Computed values

Y2ScAlO6 (P-6m2) ((0001) plane strained biaxially by +1%, remaining dimensions unchanged) was studied in HSEsol, where its computed min. direct gap equals 4.816 eV.

Within LDA, TaNbAl6 (C2/m) (under an applied pressure of 2 GPa) is found to have a computed VBM–CBM gap of 0.00 eV.

When AlCu (η2, C2/m) is measured, the formation enthalpy is -39.9 kJ/mol, or -0.207 eV/atom. Within PET-OMat-S (machine-learned potential), AlCu (P4/nmm) is found to have an E_f of -0.15 eV atom⁻¹.

Within PBE, a sheet of Sb4S3Te3 (+2% biaxial strain in its plane) is found to have an electron band mass of 0.15 m₀.

Lu2ScMg9 (P-3m1) was studied in PBE, where its volume per atom equals 24.0 Å³/atom.

Within PBE, InAlAsSb (R3m) is found to have a volume per atom of 23.9 Å³/atom.

Within PBEsol, a sheet of ScTeCl is found to have an IP of 6.98 eV.

Pt2GeSi (P21/m) (ε_biax = -1.5% in the (010) plane) was studied in PBE, where its density of states within about 0.2 eV of the Fermi energy equals 0.266 states/eV per atom, its strain-induced change in total energy equals 4.689 meV/atom and its average in-plane normal stress (+ tensile, − compressive) equals -3.055 GPa.

Ba2HfSi2O8 (P4bm) was studied in HSE06, where its computed VBM–CBM gap equals 6.03 eV.

Within GLLB-SC, GaScAl2O6 (R3) (ε_biax = -0.75% in the (0001) plane) is found to have an electron band mass of 0.48 m₀.

Within PBE, beta-NiGa is found to have a density of states within about 0.2 eV of the Fermi energy of 0.425 states/eV per atom and a mean Fermi speed of 7.355 10⁵ m/s.

HfSnS4 (P-3m1) (+2.4% biaxial strain in the (0001) plane, other dimensions held) was studied in PET-OMat-S+D3(BJ) (machine-learned potential), where its strain-induced change in total energy equals 13.34 meV/atom and its average in-plane normal stress (+ tensile, − compressive) equals 3.747 GPa.

Cs2Tl2BrCl5 (I4mm) (-3.6% [100] uniaxial strain, lateral dimensions fixed) was studied in PBEsol (remark: doubtful), where its directionally averaged hole effective mass (harmonic mean) equals 0.521 m₀.

Within SevenNet-l3i5 (machine-learned potential), LaLi2InO4 (C2/m) (under an applied pressure of 10 GPa) is found to have a volume per atom of 11.6 Å³/atom.

Within PBEsol, Sn2Ge3SiN8 (C2/m) (+1.6% uniaxial strain along [100]) is found to have a unit-cell parameter a of 10.46 Å, a b lattice parameter of 5.974 Å, a c of 5.961 Å, a calculated density of 6.508 g/cm^3, a mean nearest-neighbour (NN) spacing of 1.954 Å and a shortest Si nearest-neighbour distance of 1.954 Å.

Within PBE+D3(BJ), a sheet of CdMgCl4 (strained +1.6% along both in-plane axes) is found to have a computed min. direct gap of 4.172 eV.

LiMnAu2 (Fm-3m) (at 2 GPa) was studied in PBE, where its net magnetic moment μ equals 1.04 μB/atom.

Within PBE, Ge3Si3N8 (R-3m) is found to have an electron band mass of 0.33 m₀.

CaSc2Si2O8 (P-3c1) (ε_biax = -2.4% in the (0001) plane) was studied in PET-OMat-S (machine-learned potential), where its volume per atom equals 14.5 Å³/atom.

Experiment gives unstrained SiC (alpha, wurtzite, P63mc) a hole mass of 1 m_e (300 K). Within LAK, SiC (P-6m2) (+2% uniaxial strain along [1-100], other dimensions held) (remark: doubtful) is found to have a directionally averaged hole effective mass (harmonic mean) of 0.804 m₀.

Within PBE+U, BaVGe3O9 (P-6c2) is found to have a unit-cell parameter a of 6.880 Å and a c of 10.22 Å.

AgNiAsCl (R3m) was studied in PET-OMat-S (machine-learned potential), where its volume per atom equals 18.5 Å³/atom.

SrIn2Ag (P4/mmm) (+3% uniaxial deformation along [100]) was studied in PBEsol, where its wavenumber of the lowest-lying optical phonon at the Brillouin zone centre (negative if imaginary) equals 68.97 1/cm.

Within PET-OMAD-S (machine-learned potential), SnGe3Se4 (Cm) is found to have a bulk elastic modulus of 46 GPa.

CoNi2Cu3Sn2 (Pm) (-1.5% uniaxial deformation along [100]) was studied in PBE, where its density of states within about 0.2 eV of the Fermi energy equals 0.602 states/eV per atom.

hafnium silicate (Cmmm) (ε_biax = -1.2% in the (100) plane) was studied in GW (G0W0@PBE), where its computed min. direct gap equals 3.619 eV.

Within LDA, Re2Se3Te (P3m1) is found to have a density of states within about 0.2 eV of the Fermi energy of 0.852 states/eV per atom and a maximum spin magnetic moment on a single atom of 0.000 μB.

Within PBE, TaNbBi2 (Imm2) is found to have a volume per atom of 23.2 Å³/atom.

As measured, Ni0.5Pt0.5 (alloy, Fm-3m) has a saturation moment per atom of 0.22 μB (average moment per atom). Within BLYP, L10 NiPt is found to have a net magnetic moment μ of 0.55 μB/atom.

BaSrMg4Bi4 (P-3m1) (-1.2% uniaxial strain along [1-100]) was studied in MACE-MPA-0+D3(BJ) (machine-learned potential), where its volume per atom equals 32.0 Å³/atom.

W2Nb (I4/mmm) (lattice parameters set to W2Mo values) was studied in rSCAN, where its density of states within about 0.2 eV of the Fermi energy equals 0.359 states/eV per atom and its mean Fermi speed equals 9.002 10⁵ m/s.

CoNiSi (F-43m) was studied in WC, where its density of states within about 0.2 eV of the Fermi energy equals 1.548 states/eV per atom, its mean Fermi speed equals 1.970 10⁵ m/s, its spin polarization near the Fermi level equals -63.26 % and its maximum spin magnetic moment on a single atom equals 1.144 μB.